| crystal | symmetry | system | method | remark | computed bandgap [eV] | lab value |
|---|---|---|---|---|---|---|
| rutile TiO$_2$ | P4$_2$/mnm, tetragonal | - | PBE0 | - | 4.08 | band gap 3.0 eV (rutile, direct) |
| Hf1 S1 Se3 Sn1 | - | 2D slab | r²SCAN | - | 0.17 | - |
| trigonal ordered In$_{0.5}$Al$_{0.5}$Sb | P3m1, trigonal | - | GGA-PBE | doubtful: the gap is so narrow that the bands may be crossed or inverted | 0.14 | - |
| tetragonal Mg1 O3 Sn2 | P4/nmm, tetragonal | - | HSE | - | 1.75 | - |
| trigonal Cs3 Nb1 O9 Ta2 | P$\bar{3}$m1, trigonal | - | DFT-LDA | - | 1.57 | - |
| tetragonal Hf2 N2 O1 | I4/mmm, tetragonal | - | HSE06@PBE | - | 3.12 | - |
| monoclinic Co2 Ni1 Ru1 Si8 | C2/m, monoclinic | - | MS2 | - | 0.00 | - |
| orthorhombic Nb1 O6 Sc1 Sr2 | Amm2, orthorhombic | - | WC | - | 1.22 | - |
| orthorhombic ordered Sn$_{0.25}$Si$_{0.75}$O$_2$ | Immm, orthorhombic | (001)-plane biaxial strain: -3% | GGA-PBEsol | - | 3.96 | - |
| orthorhombic B6 Mg2 Y1 | Cmmm, orthorhombic | - | GGA-PBE | - | 0.00 | - |
| Hf3ZrC2N2 | C2/m | - | GGA-PBE | - | 0.00 | - |
| monoclinic Cr1 Na1 P2 S7 | C2, monoclinic | (001)-plane biaxial strain: +2.4% | rSCAN | - | 1.73 | - |
| cubic La2 Ni1 O6 Ti1 | Fm$\bar{3}$m, cubic | - | GGA-PBEsol | - | 0.78 | - |
| orthorhombic Br5 Cd1 Cl1 Cs2 Sn1 | Amm2, orthorhombic | under 4 GPa pressure | MS2 | - | 0.27 | - |
| trigonal Cd1 Hg1 S1 Se1 | P3m1, trigonal | uniaxial strain ∥ [0001]: -1.6% | HSE | - | 0.52 | - |
| monoclinic Li4 O6 Ta1 Y1 | C2, monoclinic | uniaxial strain ∥ [100]: +2.4% | PBE0@PBE | - | 6.60 | - |
| trigonal Ge1 Si2 | P$\bar{3}$m1, trigonal | -3.6% (0001) biaxial strain, out-of-plane dimension fixed | HSE | - | 0.60 | - |
| BaO2 | Pnma | - | PBE0@PBE | - | 6.06 | - |
| ZrPtS4 | P2/m | - | HSE03 | - | 1.07 | - |
| orthorhombic La1 Mo1 P3 | Ama2, orthorhombic | under 4 GPa pressure | GGA-PBEsol | - | 0.00 | - |
| tetragonal Al2 Ru1 | I4/mmm, tetragonal | under 12 GPa pressure | GGA-PBE | - | 0.00 | Al2 Ru1 (Fddd) at ambient pressure: band gap 0.3 eV (polycrystal, 95% dense, Arrhenius fit of resistivity above 500 K) |
| orthorhombic Co2 Fe3 Ni7 | Pmm2, orthorhombic | - | GGA-PBEsol | - | 0.00 | - |
| tetragonal Al1 Co2 Mo1 | P4/mmm, tetragonal | - | BLYP | - | 0.00 | - |
| hexagonal Al1 Ga1 O6 Sc2 | P$\bar{6}$m2, hexagonal | (0001)-plane biaxial strain: -3.6% | GW (G₀W₀@PBE) | - | 5.42 | - |